Calculated properties

Fr₂CaZnI₆ (P3̄m1, trigonal) by r2SCAN → hole effective mass (harmonic mean over directions) 1.082 mₑ
IrRh₂Zn (Cmmm, orthorhombic) by r2SCAN → lowest q = 0 optical phonon frequency ν_opt (minus sign if imaginary) 69.37 cm-1
LiSiNO (R3m, rhombohedral) by SCAN+rVV10 (remark: doubtful) → hole effective mass (harmonic mean over directions) 1.815 mₑ
ordered YOI₀.₇₅Br₀.₂₅ (Cm, monoclinic) by r2SCAN+D3(BJ) → density ρ 4.849 g cm⁻³, mean nearest-neighbour distance 2.537 Å, a-axis lattice constant 19.53 Å, length of lattice vector b 4.026 Å, lattice parameter c 7.675 Å, ∠(a, c) of the conventional cell 92.72 °
HfTa₃P₂ (I4mm, tetragonal) by PET-OMAD-S (machine-learned potential) (remark: doubtful: the cell is unstable against strain in DFT) → C11 208.8 GPa, C12 216.9 GPa, C13 130.4 GPa, C33 395.2 GPa, C44 69.20 GPa
ordered CsSr₀.₅Ca₀.₅IBr₂ (I4/mmm, tetragonal) by M06-SX → effective mass of electrons 0.33 mₑ
anti-rutile dititanium nitride by HISS → density of electronic states g(E) within roughly 0.2 eV on either side of the Fermi level 0.352 states/eV per atom
ZrSe₂ (zirconium(IV) selenide) (P2₁/m, monoclinic) by HISS → theoretical bandgap 1.61 eV; vs experiment: ZrSe2 (1T, P-3m1): band gap = 1.2 eV